compound	symmetry	theory	Eg (r2SCAN, no SOC) [eV]	experiment
Li3Tl3CdCl8	No. 166	DFT (r2SCAN)	2.46	-
NaCuZrSeS2	No. 63	DFT (r2SCAN)	0.57	-
NHS2O4Cl2	No. 14	DFT (r2SCAN)	4.77	-
LaHS	No. 194	DFT (r2SCAN)	2.68	-
LiCa7Ge3H3	Pnma	DFT (r2SCAN)	1.00	-
C20H24N2O6	No. 2	DFT (r2SCAN)	2.21	-
CaNiF6	No. 148	DFT (r2SCAN)	2.38	-
K2CdZn2O4	C2/m	DFT (r2SCAN)	1.64	-
Na3VOS3	No. 62	DFT (r2SCAN)	2.12	-
PdC10N2H10Cl4	No. 12	DFT (r2SCAN)	1.36	-
AgCuSO4	No. 82	DFT (r2SCAN)	0.51	-
NbO2I	No. 62	DFT (r2SCAN)	1.11	-
YBi2TaO7	No. 74	DFT (r2SCAN)	2.68	-
C14H13BrClN3O3	P-1	DFT (r2SCAN)	2.28	-
Li3AlBi2	No. 72	DFT (r2SCAN)	0.12	-
CaMg(PO4)F	No. 15	DFT (r2SCAN)	6.59	-
AcScUO6	No. 163	DFT (r2SCAN)	2.38	-
AgSiF5	C2/c	DFT (r2SCAN)	3.70	-
Ra2CuO2Br	No. 166	DFT (r2SCAN)	2.29	-
Ta3SeI3Br4	No. 156	DFT (r2SCAN)	0.94	-
CuHg2GaTe4	I-42m	DFT (r2SCAN)	0.10	-
Hg2CdSe2S	No. 36	DFT (r2SCAN)	0.13	-
Sr2BiSbO6	No. 14	DFT (r2SCAN)	2.60	-
C6H4BaN2O5	No. 2	DFT (r2SCAN)	3.69	-
PbSeO4	P21/c	DFT (r2SCAN)	4.07	band gap = 4.3 eV (powder, diffuse reflectance)
C16H16CaO5S	No. 36	DFT (r2SCAN)	3.93	-
Cs3AcU2S9	No. 164	DFT (r2SCAN)	0.76	-
Rb2B12H12	No. 202	DFT (r2SCAN)	6.02	-
Cs2C2O4	No. 14	DFT (r2SCAN)	4.68	-
K2NiSe2	No. 71	DFT (r2SCAN)	0.75	-
Ti3W(PO4)6	No. 146	DFT (r2SCAN)	2.89	-
ordered Ba0.6Sr0.4Cl2	No. 166	DFT (r2SCAN)	5.89	-